DFT results

1. FeTaO4 (P21/c), neutral O interstitial, 36-atom cell: DFT-PBE largest shift of a host atom 0.742 Å
2. AuCu3-type lanthanum tristannide, (111) facet, slab thickness = 8.3 Å: DFT-PBE work function 3.75 eV
3. tetragonal ordered Ge₀.₅Si₂.₅N₄ (I4̄, tetragonal), V_Si× defect (site 1 of 2), cell size N_atoms = 28: r2SCAN+D3(BJ)-ATM computed widest gap near the Fermi level 2.697 eV, computed gap between filled and empty levels 0.504 eV
4. rhombohedral NiAl₄ (R3̄m, rhombohedral), (101̄1) facet, slab thickness = 4.9 Å: DFT-PBE work function 4.19 eV
5. monoclinic BiSbTe₃ (P2/m, monoclinic), atomically thin sheet, 2L: PBE+D3(BJ) electron affinity 4.34 eV
6. elemental iron, (111)-oriented film, approximately 7 Å thick, with Ni on the outermost Fe sites: DFT-PBEsol work function 4.63 eV
7. trigonal Hf₂SSe₂Te (P3m1, trigonal), Br_S defect, biaxially strained by +1.2% in the ordered crystal's own (0001) plane, 1 out of 4: DFT-PBEsol density of states within about 0.4 eV of the Fermi level 0.258 states/eV per atom
8. α-SnO (P4/nmm), neutral Sn vacancy, under -0.75% of biaxial strain in the (001) plane, 32-atom cell, O-rich: PBE+D3(BJ) formation energy -0.58 eV
9. monoclinic TiSnS₂Se₂ (P2/m, monoclinic), atomically thin sheet, thickness 1 layer: PBE+D3(BJ) mean distance to the nearest neighbour 2.528 Å, height between the outermost atoms 3.271 Å, lattice constant a 3.533 Å, lattice constant b 6.416 Å
10. tetragonal WTaO₄ (P4̄2₁m, tetragonal), N_O defect (next to 2 Ta and 1 W), 1-in-16 replacement: DFT-PBE substitution energy 2.80 eV
11. orthorhombic Ba₂CdAs₂ (Cmc2₁, orthorhombic), (100) facet, slab thickness = 6.8 Å: DFT-PBE ionization energy 3.36 eV
12. SrTe, (001) film, about 13 Å thick, with Sn for the outermost Sr: LAK ionization energy 4.71 eV
13. Sc4InN5 (I4/m): DFT-PBE electron effective mass 0.56 electron masses
14. tetragonal HfTi₂N₃ (I4/mmm, tetragonal), (110) facet, slab thickness = 4.3 Å: DFT-PBEsol work function 2.52 eV
15. trigonal C₅Si (P3m1, trigonal), V_C× defect (site 2 of 5), Si-rich limit, 54-atom supercell under +0.75% (0001) biaxial strain ({111} of the parent cubic lattice): PET-OMat-S (machine-learned potential) formation energy 0.26 eV
16. rhombohedral indium sesquitelluride (R3̄m, rhombohedral), atomically thin sheet, 2L: r2SCAN+rVV10 density of states within about 0.2 eV of the Fermi level 0.275 states/eV per atom
17. tetragonal ordered PbS₀.₅Se₀.₅ (P4mm, tetragonal), (110) facet, slab thickness = 18.4 Å: DFT-HSE06 computed smallest direct gap 1.381 eV; vs lab value: bulk PbS0.5Se0.5 (alloy, Fm-3m): band gap 0.33 eV (300 K)
18. orthorhombic FeNiB₂ (Amm2, orthorhombic), (010) facet, slab thickness = 8.6 Å: DFT-PBEsol work function 4.79 eV
19. SnReS₄, atomically thin sheet: DFT-PBE computed band gap 0.00 eV
20. baddeleyite-type TaNO, (001) facet, slab thickness = 7.7 Å: PBE0@PBE ionization energy 7.97 eV
21. Cr3Si-type triniobium aluminide: DFT-PBEsol density of states within about 0.4 eV of the Fermi level 1.265 states/eV per atom
22. B2 ruthenium monosilicide, Ge_Si defect, 1-in-16 replacement: DFT-r2SCAN density of states within about 0.4 eV of the Fermi level 0.131 states/eV per atom
23. GaAlTeO6 (P-421m): DFT-r2SCAN bulk modulus 221 GPa
24. alpha-elemental bismuth, (0001) facet, slab thickness = 15.3 Å: DFT-PBEsol (remark: doubtful: it includes the strain energy of another functional's geometry) surface energy 0.29 J/m²; vs lab value: Bi (phase not stated): mean surface energy 0.501 J/m² (509 to 518 K)
25. La2LuScO6 (R3): DFT-r2SCAN formation energy -3.72 eV per atom
26. CaF2-type cobalt disilicide, (111) facet, slab thickness = 12.3 Å: DFT-PBEsol density of states within about 0.2 eV of the Fermi level 0.526 states/eV per atom
27. monoclinic Li₄NiPdAs₄ (C2/m, monoclinic), (100) facet, slab thickness = 12.6 Å: DFT-PBEsol surface energy 0.35 J/m²
28. cubic ordered AlSb₀.₂₅P₀.₇₅ (P4̄3m, cubic): DFT-PBEsol density 2.983 g/cm³, mean distance to the nearest neighbour 2.424 Å, lattice constant a 5.642 Å, mean distance from Sb to its 4 nearest neighbours 2.571 Å, mean distance from P to its 4 nearest neighbours 2.403 Å
29. InGaS2 (R3m), sheet, 3 layers: PBE+D3(BJ) computed smallest direct gap 1.196 eV
30. alpha-Ta2C (P-3m1): DFT-PBEsol volume 13.6 Å³ per atom; vs lab value: volume 13.77 Å³/atom (293 K, diffraction)
31. GeBi₂Se₂Te₂, V_Te× defect (6-fold site) in a sheet, cell size N_atoms = 28: DFT-PBE (remark: doubtful) electron affinity 4.94 eV
32. TiRhCu2Al8 (P422), neutral Al vacancy, 24-atom cell, from the pure elements: DFT-PBEsol formation energy 0.12 eV